Computed values

monoclinic CrCl3 by vdW-DF → largest spin moment on one atom 3.017 μB [experimental value: CrCl3 (R-3): ordered moment = 2.86 μB (for Cr, at 5.5 K, by neutron diffraction, on a single crystal)]
BP, S dopant on a P site (S_P) in a sheet, 1 of 16 replaced by HSEsol → largest spin moment on one atom 0.090 μB
NaLaO2, slab model of the (110) surface, approximately 8 Å thick, with Dy on the outermost La sites by DFT-PBE → largest spin moment on one atom 4.762 μB
A-type Gd2O3 by DFT-PBE → largest spin moment on one atom 6.772 μB
VNiSi(110) surface in F-43m, d_slab = 9.6 Å by DFT-PBE → largest spin moment on one atom 0.000 μB
VCrBr3Cl3, ultrathin sheet by DFT-PBE → largest spin moment on one atom 2.735 μB
Al4Se3S in P3m1, Fe substituting for Al (site 2 of 4), 1 in 16 by LAK → largest spin moment on one atom 3.660 μB
NiBr2 in R-3m by vdW-DF → largest spin moment on one atom 1.380 μB [experimental value: ordered moment = 2 μB (CdCl2 type, for Ni)]
Li2GaAlO4 in C222_1, Ti dopant on an Al site (Ti_Al), with 25% titanium by RPBE → largest spin moment on one atom 0.714 μB
MnPS3 in C2/m by DFT (LDA) (remark: not the ground state) → largest spin moment on one atom 4.159 μB [experimental value: ordered moment = 4.43 μB (for Mn, by neutron diffraction)]
B1 PbSe, neutral missing Se atom (v_Se), 32-site supercell by DFT-HSE06 → largest spin moment on one atom 0.000 μB
GdLuO3 in Pnma by DFT-HSE06 → largest spin moment on one atom 6.865 μB